First-principles data

Formula, Symmetry, System, Theory, Remark, Result, measured
Ir4SiGe, P-6m2, -, DFT-PBEsol, -, calculated density 17.31 g/cm^3; mean nearest-neighbour (NN) spacing 2.511 Å; lattice parameter a 4.196 Å; cell length c 5.473 Å; average distance from the Ir site to its first coordination shell 2.732 Å, -
TiTaSi, Pnma, -, DFT-PBEsol, -, calculated density 8.935 g/cm^3; mean nearest-neighbour (NN) spacing 2.567 Å; lattice parameter a 6.711 Å; unit-cell parameter b 3.420 Å; cell length c 8.319 Å; mean distance between the titanium site and the 9 closest atoms 2.819 Å, -
tungsten trisulfide (WS3), P4/nmm, -, DFT-PBEsol, -, calculated density 4.013 g/cm^3; mean nearest-neighbour (NN) spacing 2.210 Å; lattice parameter a 6.294 Å; cell length c 5.850 Å; shortest W nearest-neighbor distance 2.117 Å, -
Cd2HfPbO6, I4/m, -, DFT-PBE, -, calculated density 8.574 g/cm^3; mean nearest-neighbour (NN) spacing 2.141 Å; lattice parameter a 5.797 Å; cell length c 8.144 Å; mean distance between the lead site and the 6 closest atoms 2.169 Å, -
In5BP6, Cm, -, DFT-PBEsol, -, "calculated density 4.753 g/cm^3; mean nearest-neighbour (NN) spacing 2.297 Å; lattice parameter a 6.888 Å; unit-cell parameter b 12.00 Å; cell length c 6.893 Å; ∠(a, c) of the conventional cell 109.1 deg", -
Cs2CdSeSO6, R-3m, R-3m order with 0% unlike pairs, DFT (r2SCAN), -, calculated density 4.835 g/cm^3; mean nearest-neighbour (NN) spacing 1.971 Å; lattice parameter a 5.758 Å; cell length c 42.00 Å, -
Sn3HfTi2O9, P4mm, -, DFT-PBE, -, calculated density 6.089 g/cm^3; mean nearest-neighbour (NN) spacing 2.005 Å; lattice parameter a 3.887 Å; mean distance between the tin site and the 4 closest atoms 2.397 Å, -
WRh, P4/mmm, -, DFT-PBE, doubtful, calculated density 15.94 g/cm^3, -
D022 NbGa3, -, -, DFT-PBEsol, -, calculated density 8.128 g/cm^3; mean nearest-neighbour (NN) spacing 2.668 Å; lattice parameter a 3.772 Å; cell length c 8.673 Å; mean distance between the niobium site and the 12 closest atoms 2.805 Å, a = 3.803 Å
alpha-NaOH, Cmcm, started as P21/m, DFT-PBE, -, calculated density 1.956 g/cm^3; mean nearest-neighbour (NN) spacing 1.426 Å; lattice parameter a 3.435 Å; cell length c 3.420 Å; shortest Na nearest-neighbor distance 2.332 Å, "density 2.03 g/cm³, a = 3.404 Å (alpha, orthorhombic, 300 K, Cmcm setting, synchrotron powder X-ray diffraction, on the paper's own axes)"
La2AlNiO6, P4/mmm, -, DFT-PBEsol, -, calculated density 7.082 g/cm^3; mean nearest-neighbour (NN) spacing 2.035 Å; lattice parameter a 3.789 Å; cell length c 7.503 Å; mean distance between the aluminum site and the 6 closest atoms 1.891 Å, -
cubic tungsten trioxide, -, -1% biaxial strain in the (110) plane, DFT-PBE, -, calculated density 6.914 g/cm^3; mean nearest-neighbour (NN) spacing 1.907 Å; minimum first-shell distance around W 1.898 Å; d_max from W to its first coordination shell 1.915 Å; out-of-plane strain ε_⊥ for the (110) orientation 0.771 %, "unstrained WO3 (monoclinic, P21/c): density 7.2 g/cm³"
Ga5SbAs6, Pmm2, -, DFT-PBEsol, -, calculated density 5.240 g/cm^3; mean nearest-neighbour (NN) spacing 2.474 Å; lattice parameter a 3.999 Å; unit-cell parameter b 12.93 Å; cell length c 5.640 Å; mean distance between the antimony site and the 4 closest atoms 2.790 Å, -
w-boron nitride, P6_3mc, -, DFT-PBE, -, calculated density 3.452 g/cm^3; mean nearest-neighbour (NN) spacing 1.567 Å; lattice parameter a 2.555 Å; cell length c 4.225 Å; mean distance between the boron site and the 4 closest atoms 1.571 Å, "density 3.49 g/cm³ (wurtzite, calculated from X-ray data), a = 2.555, c = 4.21 Å (wurtzite, 298 K)"
LiZnP, F-43m, +1.5% uniaxial strain along [110], DFT-PBEsol, -, calculated density 3.720 g/cm^3; mean nearest-neighbour (NN) spacing 2.454 Å; minimum first-shell distance around Zn 2.452 Å; d_max from Zn to its first coordination shell 2.478 Å; average transverse strain -0.265 %, -
TiTaNbN3, C2/m, -, DFT (r2SCAN), -, "calculated density 9.744 g/cm^3; mean nearest-neighbour (NN) spacing 2.145 Å; lattice parameter a 5.325 Å; unit-cell parameter b 9.301 Å; cell length c 5.318 Å; ∠(a, c) of the conventional cell 109.7 deg", -